| formula | space group | system | experiment | theory | result |
|---|---|---|---|---|---|
| InGaAl5As7 | Cm | +1% uniaxial strain along [010] | - | GGA-PBE | lattice parameter a 17.78 Å; b 4.140 Å; unit-cell parameter c 10.02 Å; ρ 4.092 g/cc; mean distance to the closest neighbouring atom 2.493 Å; distance from aluminum to the closest atom in its first coordination shell 2.467 Å |
| delafossite ScCuO₂ | R-3m, #166 | 1.5 GPa | ScCuO2 (3-layer polytype, R-3m) at ambient pressure: a = 3.223, c = 17.071 Å (powder X-ray diffraction) | r²SCAN | lattice parameter a 3.209 Å; unit-cell parameter c 17.07 Å; ρ 4.595 g/cc; mean distance to the closest neighbouring atom 1.897 Å |
| tetragonal RbCuTiN₂ | P-4m2, #115 | - | - | GGA-PBEsol | lattice parameter a 3.565 Å; unit-cell parameter c 6.423 Å; ρ 4.575 g/cc; mean distance to the closest neighbouring atom 2.188 Å; distance from copper to the closest atom in its first coordination shell 2.011 Å; longest Cu bond length in the first coordination shell 2.011 Å |
| α-hafnium metal | - | - | a = 3.19 Å (experimental value quoted from Kittel and Donohue), density 13.31 g/cm³ (hcp) | r²SCAN | lattice parameter a 3.193 Å; unit-cell parameter c 5.034 Å; ρ 13.34 g/cc; mean distance to the closest neighbouring atom 3.120 Å; distance from hafnium to the closest atom in its first coordination shell 3.120 Å; longest Hf bond length in the first coordination shell 3.193 Å |
| orthorhombic Cs₂PbSnI₆ | Pmc2₁, #26 | (001) biaxial strain, ε = +1.5% | - | DFT-LDA | lattice parameter a 4.723 Å; b 17.49 Å; unit-cell parameter c 9.989 Å; ρ 5.444 g/cc; mean distance to the closest neighbouring atom 3.237 Å; distance from lead to the closest atom in its first coordination shell 3.057 Å |
| tetragonal SnSi₄Ge₅ | I-4, #82 | -0.5% uniaxial deformation along [001] | - | r²SCAN | lattice parameter a 8.941 Å; unit-cell parameter c 5.627 Å; ρ 4.387 g/cc; mean distance to the closest neighbouring atom 2.421 Å; distance from silicon to the closest atom in its first coordination shell 2.397 Å; longest Si bond length in the first coordination shell 2.419 Å |
| hexagonal Mn₃Fe₃Sn₂ | P-6m2, #187 | (0001) biaxial strain, ε = -0.5% | - | GGA-PBEsol | lattice parameter a 5.365 Å; unit-cell parameter c 4.203 Å; ρ 9.033 g/cc; mean distance to the closest neighbouring atom 2.488 Å; distance from manganese to the closest atom in its first coordination shell 2.426 Å; longest Mn bond length in the first coordination shell 2.939 Å |
| infinite-layer SrFeO₂ | - | FM ordering | SrFeO2 (P4/mmm): a = 3.991, c = 3.475 Å (295 K, synchrotron powder X-ray diffraction) | GGA-PBE | lattice parameter a 3.923 Å; unit-cell parameter c 3.525 Å; ρ 5.370 g/cc; mean distance to the closest neighbouring atom 2.130 Å |
| orthorhombic Ag₃Sb | Pmm2, #25 | +1.6% uniaxial deformation along [100] | Ag3Sb (Pmm2): a = 3.008, b = 4.828, c = 5.214 Å (on the paper's own axes); unstrained Ag3Sb (dyscrasite, Pmm2): density 9.74 g/cm³ | r²SCAN | lattice parameter a 3.240 Å; b 4.680 Å; unit-cell parameter c 5.208 Å; ρ 9.364 g/cc; mean distance to the closest neighbouring atom 2.917 Å; distance from antimony to the closest atom in its first coordination shell 2.955 Å |
| hexagonal Cu₂SSe | P-6m2, #187 | 6 GPa | - | GGA-PBE | lattice parameter a 3.846 Å; unit-cell parameter c 16.55 Å; ρ 5.595 g/cc; mean distance to the closest neighbouring atom 2.261 Å |
| rhombohedral ZnMn₃O₇ | R-3, #148 | (0001) biaxial strain, ε = -1% | unstrained ZnMn3O7 (R-3): a = 7.55, c = 14.22 Å (X-ray diffraction) | GGA-PBEsol | lattice parameter a 7.432 Å; unit-cell parameter c 14.47 Å; ρ 4.927 g/cc; mean distance to the closest neighbouring atom 1.867 Å; distance from oxygen to the closest atom in its first coordination shell 1.838 Å; longest O bond length in the first coordination shell 1.954 Å |
| SrCa3F8 | Pm-3m | +1% uniaxial strain along [111] | - | GGA-PBEsol | lattice parameter a 5.522 Å; ρ 3.549 g/cc; mean distance to the closest neighbouring atom 2.373 Å; distance from fluorine to the closest atom in its first coordination shell 2.366 Å; longest F bond length in the first coordination shell 2.834 Å; avg. transverse strain ε_T -0.325 % |
| Ti4Mo2CN | P-3m1 | - | - | r²SCAN | lattice parameter a 2.934 Å; unit-cell parameter c 14.29 Å; ρ 6.380 g/cc; mean distance to the closest neighbouring atom 2.287 Å |
| trigonal GeReSe₄ | P3m1, #156 | 1.5 GPa | - | rev-vdW-DF2 | lattice parameter a 3.541 Å; unit-cell parameter c 11.58 Å; ρ 7.591 g/cc; mean distance to the closest neighbouring atom 2.548 Å; average distance from the Ge site to its 6 nearest neighbors 2.555 Å |
| orthorhombic In₅NP₃As | Imm2, #44 | - | - | r²SCAN | lattice parameter a 4.093 Å; b 4.093 Å; unit-cell parameter c 28.47 Å; ρ 5.264 g/cc; mean distance to the closest neighbouring atom 2.467 Å |
| CoNi5Al6 | P2/m | - | - | GGA-PBE | lattice parameter a 6.433 Å; b 2.897 Å; unit-cell parameter c 8.152 Å; ρ 5.916 g/cc; mean distance to the closest neighbouring atom 2.491 Å; conventional unit cell angle β 108.2 ° |